Task: estimate the GFN1-xTB (tight binding) result for Ga3In2As5 (#44).
Answer: bulk modulus B 60 GPa

Task: estimate the BEEF-vdW result for TiAg2MgSe4 (#82).
Answer: bulk modulus B 42 GPa

Q: What does MACE-MPA-0 (machine-learned potential) give for IrHfLiSi (#216)?
A: The bulk modulus B is 208 GPa.

Task: estimate the MACE-MPA-0 (machine-learned potential) result for Cu2ZnCl4 (I-42m).
Answer: bulk modulus B 16 GPa

Q: What does MEAM (force field) give for Al5Ni4Ti (#123) (remark: doubtful: it relaxed to a cell whose proportions differ from the given one's by over 8%)?
A: The bulk modulus B is 154 GPa.

Task: estimate the SevenNet-l3i5 (machine-learned potential) result for LaLi2RbCl6 (#148).
Answer: bulk modulus B 13 GPa

Q: What does PET-MAD-S 1.6 (machine-learned potential) give for SnW3 (#223)?
A: The bulk modulus B is 217 GPa.

Q: What does PET-OMat-S (machine-learned potential) give for MnTi4Se8 (#166)?
A: The bulk modulus B is 41 GPa.

Task: estimate the SevenNet-l3i5 (machine-learned potential) result for SrYZn2Ga2 (P-3m1).
Answer: bulk modulus B 49 GPa

Task: estimate the SevenNet-0 (machine-learned potential) result for MnBaO3 (#164) (remark: not the ground state).
Answer: bulk modulus B 104 GPa

Q: What does r²SCAN give for LuLaRb2Te4 (#10)?
A: The bulk modulus B is 28 GPa.

Task: estimate the HSE06 result for InAl4N2As3 (I-4m2).
Answer: bulk modulus B 100 GPa

Task: estimate the PET-MAD-S 1.6 (machine-learned potential) result for Ni2La3N6 (#139) (remark: not the ground state).
Answer: bulk modulus B 143 GPa

Task: estimate the LDA result for CdSe (#194) (starting prototype: NiAs).
Answer: bulk modulus B 79 GPa
Measurements on CdSe (wurtzite, P63mc) find a bulk modulus of 53 GPa.

Q: What does PET-OMAD-S (machine-learned potential) give for Al2Ga2BP5 (#160)?
A: The bulk modulus B is 89 GPa.

Q: What does LDA give for Co2Fe2Si (#166)?
A: The bulk modulus B is 247 GPa.

Task: estimate the PET-OMat-S (machine-learned potential) result for NbZrHfN2 (#160).
Answer: bulk modulus B 209 GPa

Q: What does MACE-MPA-0 (machine-learned potential) give for InFe2Si (#123) (at the lattice parameters of Fe2AlSi)?
A: The bulk modulus B is 367 GPa.

Q: What does PET-OMat-S (machine-learned potential) give for RuMnTa2 (#123)?
A: The bulk modulus B is 243 GPa.

Q: What does MACE-MPA-0 (machine-learned potential) give for TiSTe (#24)?
A: The bulk modulus B is 14 GPa.

Task: estimate the MACE-MPA-0 (machine-learned potential) result for YZr2Co2 (I4/mmm).
Answer: bulk modulus B 105 GPa

Task: estimate the PET-MAD-S 1.6 (machine-learned potential) result for NbHf3C3N (#38).
Answer: bulk modulus B 230 GPa

Q: What does PET-OMat-S (machine-learned potential) give for IrV3N (#221)?
A: The bulk modulus B is 261 GPa.

Task: estimate the PBEsol result for RuLaK2O6 (#225).
Answer: bulk modulus B 114 GPa